Computed values

With PET-MAD-S 1.6 (machine-learned potential), we obtain for hexagonal-diamond germanium (space group P6$_3$/mmc) (uniaxial strain ∥ [11$\bar{2}$0]: -1%) (remark: without LO-TO splitting) a highest zone-center phonon of 292 cm-1. Measurements on unstrained Ge (4-layer polytype, P63/mmc) find a highest zone-centre phonon of 299 cm⁻¹ (powder, Raman).

With GGA-PBEsol, we obtain for Al$_4$ZnPt (space group I422) (+1.6% [001] uniaxial strain, lateral dimensions fixed) a density of states within about 0.2 eV of the Fermi level of 0.353 states/eV per atom.

With GGA-PBEsol, we obtain for a two-dimensional (2D) nanosheet of MnCdCl$_4$ (in-plane uniaxial ε = +2%, ⊥ shortest lattice translation, other dimensions kept constant) (remark: doubtful) a hole mass (harmonic mean over directions) of 1.383 m_e.

Calculations on L12 Ni$_3$Ge (space group Pm$\bar{3}$m) (external pressure of 2 GPa) with AM05 yield a mean Fermi velocity of 1.629 10⁵ m/s.

With revPBE, we obtain for ordered AlP$_{0.5}$Sb$_{0.5}$ (space group R3m) (uniaxial strain ∥ [0001]: -3%) (remark: doubtful: the differences between the cells may be largely numerical noise or rounding) a hole mass (harmonic mean over directions) of 0.228 m_e.

With LDA, we obtain for CdAgMg$_2$ (space group Fm$\bar{3}$m) a volume of 18.1 Å³/atom.

With r²SCAN, we obtain for M'-YTaO4 (space group P2/c) a formation energy of -3.60 eV/atom. In experiments on it, the formation enthalpy is -2067 kJ/mol (M' monoclinic, powder, 298 K, oxide melt solution calorimetry with literature oxide enthalpies).

Calculations on B3Bi3N8 (space group P-6) with GGA-PBE yield a calculated band gap of 0.00 eV.

Calculations on Si$_3$Ge$_2$Sn (space group P3m1) with GFN1-xTB (tight binding) yield a bulk modulus of 71 GPa.

Calculations on ordered In$_{1.5}$Al$_{0.5}$O$_3$ (space group R3) ((0001) biaxial strain, ε = -3.6%) with GGA-PBEsol (remark: without LO-TO splitting) yield a highest zone-center phonon of 673 cm-1.

Calculations on HfSnMg$_2$O$_6$ (space group R3) with GGA-PBEsol yield a calculated smallest direct gap of 3.508 eV.

With vdW-DF-C09, we obtain for bismuth antimonate (BiSbO$_4$) (space group P$\bar{4}$m2) a calculated band gap of 0.00 eV.

With GGA-PBEsol, we obtain for ordered Zr$_{0.75}$Ti$_{0.25}$O$_2$ (space group P4/mmm) (remark: doubtful) an electron effective mass of 1.43 m_e.

With revPBE, we obtain for TiVGe$_2$ (space group Pmmn) (with the lattice vectors of HfTiGe$_2$) a calculated band gap of 0.00 eV.

With SevenNet-0 (machine-learned potential), we obtain for LiScF$_4$ (space group R$\bar{3}$m) a volume of 11.5 Å³/atom.

Calculations on ZnFe$_3$Tb$_3$ (space group Cmcm) with GGA-PBE yield a lattice constant a of 4.257 Å, a lattice constant b of 10.05 Å and a lattice constant c of 12.70 Å.

With GGA-PBE, we obtain for CdSnGe$_2$N$_4$ (space group Cm) (remark: doubtful: the gap is so narrow that the bands may be inverted) an electron effective mass of 0.44 m_e.

With PET-OMat-S (machine-learned potential), we obtain for CuCo$_3$ (space group Cmmm) a volume of 11.1 Å³/atom.

Calculations on TiSi$_2$O$_6$ (space group C222) ((001) plane strained biaxially by +1.5%, remaining dimensions unchanged) with GGA-PBE yield an electron effective mass of 2.89 m_e.

With PET-OMat-S (machine-learned potential), we obtain for ordered Sn$_{0.25}$Ge$_{0.75}$O$_2$ (space group Cmmm) (+2.4% [010] uniaxial strain, lateral dimensions fixed) an energy relative to the unstrained cell of 6.803 meV/atom and a uniaxial stress, positive in tension of 8.322 GPa.

Calculations on a two-dimensional (2D) nanosheet of AsNbTe$_4$ with r²SCAN (remark: doubtful) yield a work function of 4.60 eV.

With EAM (force field), we obtain for NiFe (space group Fmmm) (-1% uniaxial strain along [100]) an energy relative to the unstrained cell of 0.599 meV/atom and a uniaxial stress, positive in tension of -1.656 GPa.

With LDA, we obtain for MnBr2 (space group C2/m) a volume of 24.5 Å³/atom.

Calculations on VCrO$_3$ (space group R3c) with GGA-PBE yield a lattice constant a of 4.921 Å, a lattice constant c of 14.00 Å, a density of 5.122 g/cm³, a mean distance to the nearest neighbour of 1.965 Å, a shortest distance from Cr to its first shell of neighbours of 1.975 Å and a longest distance from Cr to its first shell of neighbours of 2.036 Å.